First-principles data

Compound	Space group	Case	Method	Remark	Result	measured
Cu2HgGeSe2Te2	P1	-	r2SCAN	-	formation energy per atom -0.21 eV atom⁻¹	-
ReWMo2Se8	Imm2	-	TM	-	near-Fermi-level density of states (DOS, window half-width ≈ 0.4 eV) 0.235 states/eV per atom	-
V2NbCu3	P4/mmm	-	r2SCAN	-	min. optical phonon freq. at Γ (imag. as negative) 103.6 cm-1	-
BaAu4Sn	F-43m	-	PBEsol	-	formation energy per atom -0.38 eV atom⁻¹	-
ZrIrAl	P-62m	lattice fixed to that of ZrIrSn	PBEsol	-	near-Fermi-level density of states (DOS, window half-width ≈ 0.2 eV) 0.645 states/eV per atom	-
La2Pt8NiPd	P6/mmm	-	r2SCAN+rVV10	-	near-Fermi-level density of states (DOS, window half-width ≈ 0.4 eV) 0.673 states/eV per atom; total energy with respect to the P-6m2-ordered phase -18.20 meV atom⁻¹	-
Hg5STe4	Imm2	-	PBEsol	-	atomic volume 32.6 A^3/atom	-
ZrSi3C4	Amm2	on the lattice of TiSi3C4	GFN1-xTB (tight binding)	-	elastic-constant Debye temperature TD 582.5 K	-
Hf2FeIr3	Cmmm	uniaxial strain ε = -0.75% along [001]	PBEsol	-	near-Fermi-level density of states (DOS, window half-width ≈ 0.2 eV) 0.754 states/eV per atom; electron spin polarization in an energy window around EF -40.55 %; maximum local spin moment 2.166 μ_B; strain energy 0.488 meV atom⁻¹; σ (uniaxial, tension positive) -1.417 GPa	-
Al3In3P2As3Sb	Pmm2	-	HSEsol	-	calculated Eg (direct) 1.208 eV	-
SrAg2SnS3Se	P1	-1.5% uniaxial strain along [010]	PBEsol	-	calculated energy band gap 0.00 eV	-
Ir5Au	Cmmm	-	LDA	-	near-Fermi-level density of states (DOS, window half-width ≈ 0.2 eV) 1.305 states/eV per atom	-
Cs3NaTe4	Immm	+1.6% uniaxial strain along [001]	HSE06	-	cell length a 5.827 Å; b lattice parameter 6.574 Å; c-axis lattice parameter 20.93 Å; calculated density 3.862 g/cc; mean NN distance 3.263 Å; distance from cesium to the closest atom in its first coordination shell 3.898 Å	-
GeSiC	P-3m1	-	optB88-vdW	doubtful: it includes the strain energy of another functional's geometry	formation energy per atom 0.08 eV atom⁻¹	-
ScAu4As2	P42/mnm	-	MACE-MPA-0 (machine-learned potential)	-	atomic volume 20.1 A^3/atom	-
C5H5Cl3Ti	P2_1/m	at p = 1.5 GPa	r2SCAN+D3(BJ)	-	cell length a 6.226 Å; b lattice parameter 10.13 Å; c-axis lattice parameter 6.334 Å; calculated density 2.039 g/cc; mean NN distance 1.405 Å; distance from titanium to the closest atom in its first coordination shell 2.220 Å	C5H5Cl3Ti (P21/m): a = 6.589, b = 10.395, c = 6.69 Å (296 K, X-ray diffraction, on the paper's own axes)